According to BLYP, Ge4Si3 (No. 160) (-2.4% biaxial strain parallel to (0001)) has a computed band-gap energy of 0.4 eV.

Experimentally, unstrained Cd2ZnSe3 (alloy, P63mc) has a band gap of 1.99 eV (295 K, photoluminescence). At the HSE06@PBE level, Cd2ZnSe3 (No. 119) (+2% biaxial strain parallel to (001)) shows a computed band-gap energy of 1.5 eV.

Experimentally, BN (P63/mmc) has a band gap of 6.0 eV (hexagonal (α-BN), approximate). According to TPSS, h-BN (No. 194) has a computed band-gap energy of 3.7 eV.

At the HSE06@PBE level, NaSb2NbO6 (No. 99) (pressure: 1 GPa) shows a computed band-gap energy of 1.6 eV.